DFT-r2SCAN predicts that brownmillerite Sr$_{2}$Fe$_{2}$O$_{5}$ (space group Pbcm) (-0.8% uniaxial strain parallel to [010]) has a lattice constant a of 5.429 Å, a lattice constant b of 11.08 Å, a lattice constant c of 16.08 Å, a density of 5.038 g/cm³, a mean distance to the nearest neighbour of 2.024 Å and a shortest distance from O to its first shell of neighbours of 1.869 Å. When Sr2Fe2O5 (Pbcm) is measured, a = 5.523 Å (single crystal, 100 K, single-crystal synchrotron X-ray diffraction, on the paper's own axes).

r2SCAN+rVV10 gives Ge2Ga2S5 (space group P-3m1) a lattice constant a of 3.630 Å, a lattice constant c of 14.97 Å, a density of 4.325 g/cm³ and a mean distance to the nearest neighbour of 2.502 Å.

DFT-r2SCAN predicts that IrIn$_{2}$ (space group Fddd) (-1.5% uniaxial strain parallel to [100]) has a lattice constant a of 5.279 Å, a lattice constant b of 9.955 Å, a lattice constant c of 18.15 Å, a density of 11.75 g/cm³, a mean distance to the nearest neighbour of 2.724 Å and a shortest distance from In to its first shell of neighbours of 2.703 Å.

DFT-r2SCAN gives CuSbF$_{6}$ (space group Fm-3m) a lattice constant a of 8.048 Å and a density of 3.814 g/cm³.

rVV10 predicts that C$_{22}$H$_{12}$N$_{2}$O$_{2}$S (space group P-1) has a lattice constant a of 7.117 Å, a lattice constant b of 10.50 Å, a lattice constant c of 10.60 Å, a density of 1.582 g/cm³, a mean distance to the nearest neighbour of 1.207 Å and a shortest distance from O to its first shell of neighbours of 1.456 Å. In experiments on it, a = 7.175, b = 10.612, c = 10.682 Å (173.1 K, X-ray diffraction, on the paper's own axes).

DFT-PBEsol gives FeCoSi (space group Pnma) a lattice constant a of 4.800 Å, a lattice constant b of 3.718 Å, a lattice constant c of 7.034 Å, a density of 7.559 g/cm³, a mean distance to the nearest neighbour of 2.308 Å and a shortest distance from Co to its first shell of neighbours of 2.283 Å. Experiment gives it a = 4.942, b = 3.776, c = 7.172 Å (powder, Guinier X-ray diffraction, on the paper's own axes).

DFT-PBEsol predicts that Ru$_{2}$Co$_{7}$Ni (space group P3m1) (at 20 gigapascals) has a lattice constant a of 2.482 Å, a lattice constant c of 19.38 Å, a density of 10.82 g/cm³, a mean distance to the nearest neighbour of 2.383 Å and a mean distance from the Ru site to its 12 nearest neighbours of 2.477 Å.

HSE06+D3 gives OsCl4 (space group Cmmm) (-1% biaxial strain in the (001) plane) a lattice constant a of 7.996 Å, a lattice constant b of 8.629 Å, a lattice constant c of 3.589 Å, a density of 4.454 g/cm³, a mean distance to the nearest neighbour of 2.301 Å and a shortest distance from Cl to its first shell of neighbours of 2.251 Å. When OsCl4 (Cmmm) is measured, a = 7.929, b = 8.326, c = 3.56 Å (experimental cell quoted from Inorg. Chem. 16, on the paper's own axes). When unstrained OsCl4 (cubic, P4332) is measured, the density is 4.38 g/cm³.

DFT-r2SCAN predicts that Nb$_{4}$WCr$_{3}$N$_{4}$ (space group Amm2) (+0.5% uniaxial strain parallel to [100]) has a lattice constant a of 3.050 Å, a lattice constant b of 6.049 Å, a lattice constant c of 14.94 Å, a density of 9.252 g/cm³, a mean distance to the nearest neighbour of 2.094 Å and a shortest distance from N to its first shell of neighbours of 2.027 Å.

DFT-r2SCAN gives Pd$_{2}$CuSn (space group P4/mmm) (at 6 gigapascals) a lattice constant a of 3.962 Å, a lattice constant c of 3.777 Å, a density of 11.07 g/cm³, a mean distance to the nearest neighbour of 2.737 Å, a shortest distance from Pd to its first shell of neighbours of 2.737 Å and a longest distance from Pd to its first shell of neighbours of 2.802 Å. In the lab, Pd2CuSn (cabriite, Pmmm) at ambient pressure shows a density of 10.73 g/cm³ (X-ray density).

DFT-r2SCAN gives TaPt2Ni (space group I4/mmm) (+1% uniaxial strain along [001]) a lattice constant a of 3.845 Å, a lattice constant c of 7.878 Å, a density of 17.96 g/cm³, a mean distance to the nearest neighbour of 2.719 Å, a shortest distance from Ni to its first shell of neighbours of 2.719 Å and a longest distance from Ni to its first shell of neighbours of 2.752 Å.

DFT-r2SCAN gives LaZnSi$_{2}$ (space group P2$_{1}$/m) a lattice constant a of 4.443 Å, a lattice constant b of 4.282 Å, a lattice constant c of 8.694 Å, a density of 5.407 g/cm³, a mean distance to the nearest neighbour of 2.620 Å and a β of the conventional cell of 104.8 °.

DFT-HSE06 predicts that BeZnSe$_{2}$ (space group Cm) (+1.6% uniaxial strain parallel to [010]) has a lattice constant a of 12.64 Å, a lattice constant b of 3.876 Å, a lattice constant c of 6.645 Å, a density of 4.811 g/cm³, a mean distance to the nearest neighbour of 2.292 Å and a shortest distance from Be to its first shell of neighbours of 2.218 Å.

DFT-r2SCAN predicts that Ti$_{5}$Si (space group R32) (at 7.5 gigapascals) has a lattice constant a of 4.937 Å, a lattice constant c of 13.09 Å, a density of 4.821 g/cm³, a mean distance to the nearest neighbour of 2.682 Å, a shortest distance from Si to its first shell of neighbours of 2.657 Å and a longest distance from Si to its first shell of neighbours of 2.858 Å.

DFT-r2SCAN gives CaAuGa6 (space group P4/mmm) a lattice constant a of 4.408 Å, a lattice constant c of 8.035 Å, a density of 6.971 g/cm³, a mean distance to the nearest neighbour of 2.651 Å, a shortest distance from Ca to its first shell of neighbours of 3.345 Å and a longest distance from Ca to its first shell of neighbours of 3.395 Å.

HSE06+D3 predicts that C13H10N4Te5 (space group C2) (+1.5% biaxial strain in the (010) plane) has a lattice constant a of 19.75 Å, a lattice constant b of 6.699 Å, a lattice constant c of 8.037 Å, a density of 2.881 g/cm³, a mean distance to the nearest neighbour of 1.295 Å and a shortest distance from C to its first shell of neighbours of 1.082 Å.

DFT-r2SCAN gives Ni$_{4}$AuIn (space group C2/m) (at 7.5 gigapascals) a lattice constant a of 8.488 Å, a lattice constant b of 3.465 Å, a lattice constant c of 5.422 Å, a density of 12.00 g/cm³, a mean distance to the nearest neighbour of 2.525 Å and a shortest distance from Au to its first shell of neighbours of 2.598 Å.

DFT-r2SCAN gives Ta$_{5}$Nb$_{3}$Mn$_{4}$In$_{4}$ (space group I4mm) (at 2.5 gigapascals) a lattice constant a of 5.878 Å, a lattice constant c of 15.49 Å, a density of 11.56 g/cm³, a mean distance to the nearest neighbour of 2.681 Å, a shortest distance from Nb to its first shell of neighbours of 2.607 Å and a longest distance from Nb to its first shell of neighbours of 3.133 Å.

PBE+U predicts that Ag$_{2}$CrO$_{3}$ (space group Pnna) has a lattice constant a of 5.758 Å, a lattice constant b of 5.933 Å and a lattice constant c of 8.876 Å.

DFT-r2SCAN predicts that W2Si (space group P-31m) (-2% biaxial strain in the (0001) plane) has a lattice constant a of 5.723 Å, a lattice constant c of 5.560 Å, a density of 12.50 g/cm³, a mean distance to the nearest neighbour of 2.439 Å, a shortest distance from W to its first shell of neighbours of 2.420 Å and a longest distance from W to its first shell of neighbours of 2.490 Å.

DFT-r2SCAN gives NbW$_{4}$Mo$_{2}$ (space group Cm) ((001) in-plane biaxial strain of +3%) a lattice constant a of 18.86 Å, a lattice constant b of 4.634 Å, a lattice constant c of 2.691 Å, a density of 14.49 g/cm³, a mean distance to the nearest neighbour of 2.691 Å and a shortest distance from W to its first shell of neighbours of 2.691 Å.

HSE06+D3 gives C$_{4}$H$_{8}$N$_{2}$O$_{4}$ (space group C2/m) a lattice constant a of 8.019 Å, a lattice constant b of 10.46 Å, a lattice constant c of 4.219 Å, a density of 1.480 g/cm³, a mean distance to the nearest neighbour of 1.125 Å and a β of the conventional cell of 110.0 °. Experiment gives C4H8N2O4 (C2/m) a = 8.205, b = 10.506, c = 4.146 Å (X-ray diffraction, on the paper's own axes).

HSE06+D3 predicts that C4H12Br4FeAs (space group F-43m) (at 2 GPa) has a lattice constant a of 10.56 Å, a density of 2.881 g/cm³, a mean distance to the nearest neighbour of 1.405 Å, a shortest distance from H to its first shell of neighbours of 1.087 Å, a longest distance from H to its first shell of neighbours of 1.087 Å and a change in volume of -15.56 %.

r2SCAN+D3(BJ) gives C10H6Tl2F4N4 (space group C2/m) (at 1 GPa) a lattice constant a of 9.970 Å, a lattice constant b of 8.957 Å, a lattice constant c of 6.690 Å, a density of 3.709 g/cm³, a mean distance to the nearest neighbour of 1.376 Å and a shortest distance from N to its first shell of neighbours of 1.329 Å.